formula & space group & case & method & calculated band-gap energy [eV] & experiment \\
\hline
Al1 As6 Ga6 In1 P2 & Cm, no. 8 & +0.75% [100]/[010] shear strain & HSE06@PBE & 1.47 & - \\
antifluorite Li$_2$S & - & - & WC & 3.20 & - \\
orthorhombic intermetallic LaCu$_4$Ni & Cmmm & (001) biaxial strain, ε = -3% & RPBE & 0.00 & - \\
orthorhombic ordered InP$_{0.4}$As$_{0.6}$ & Imm2 & (010) biaxial strain, ε = -1% & PBEsol0 & 0.97 & InP0.4As0.6 (alloy, F-43m): band gap 0.79 eV (film, 77 K, photoluminescence) \\
orthorhombic SnO (tin oxide) & Pmn2$_1$ & - & LDA & 1.36 & SnO (P4/nmm): band gap 0.7 eV \\
tetragonal CoAu$_6$Si (cobalt gold silicide) & P4/mmm & - & r²SCAN & 0.00 & - \\
Au3NiSn4 & Pmma & - & MS2 & 0.00 & - \\
MoSSe & - & 2D sheet, biaxial strain ε$_∥$ = -2% & PBE0@PBE & 2.85 & - \\
SnSi5 & C2/m & +3% biaxial strain in the (100) plane & revPBE & 0.28 & - \\
hexagonal W$_2$Ni$_3$Si (tungsten nickel silicide) & P6$_3$/mmc & uniaxial [0001] strain of -1% & r²SCAN+rVV10 & 0.00 & - \\
1T-CrTe$_2$ & - & - & PBEsol & 0.00 & - \\
hexagonal PtMoSi (platinum molybdenum silicide) & P$\bar{6}$2m & at 3 GPa & PBE & 0.00 & - \\
monoclinic MgVAsO$_6$ & Cm & - & PBE0 & 4.62 & - \\
MgZn2O3 & P3m1 & - & vdW-DF-C09 & 1.37 & MgZn2O3 (alloy, P63mc): band gap 3.99 eV (film, optical transmission) \\
tetragonal WS$_3$ (tungsten sulfide) & P4/ncc & - & PBE+D3(BJ) & 0.82 & - \\
triclinic SnGeSi$_2$O$_8$ & P1 & uniaxial [001] strain of +1.5% & HSE06@PBE & 5.25 & - \\